First-principles data

compound  space group  system  functional  mean atomic volume [A^3/atom]  lab value
ZnCdGe<sub>2</sub>SbP<sub>3</sub>  P1, #1  at 8 GPa  SevenNet-l3i5 (machine-learned potential)  21.4  -
SrCaCl2  R-3m  -  PBEsol  35.6  -
Ga<sub>2</sub>CaSiN<sub>4</sub>  I-42m, #121  -  PET-MAD-S 1.6 (machine-learned potential)  11.7  -
MgMn3STe3  C2  -  LDA  24.6  -
geversite (PtSb<sub>2</sub>)  -  -2.25% biaxial strain in the (001) plane  r2SCAN  22.1  unstrained PtSb2 (Pa-3): volume = 22.28 Å³/atom (diffraction)
ZnHgMg<sub>4</sub>O<sub>6</sub>  P-3m1, #164  -  HSE06  10.2  -
LaP<sub>2</sub>O<sub>4</sub>I  P4/mmm, #123  -  HSE06  15.4  -
CaAgF4  I4/mcm  -  PBEsol  13.6  -
Sn<sub>2</sub>GeSi  P-4m2, #115  -  r2SCAN  27.9  -
V6GeAs  Pm-3  -  r2SCAN  13.2  -
TaZrCo<sub>4</sub>Si<sub>4</sub>  Cmmm, #65  -0.8% biaxial strain in the (001) plane  r2SCAN  12.7  -
La<sub>4</sub>GePTe<sub>2</sub>  P2/m, #10  -  optPBE-vdW  32.1  -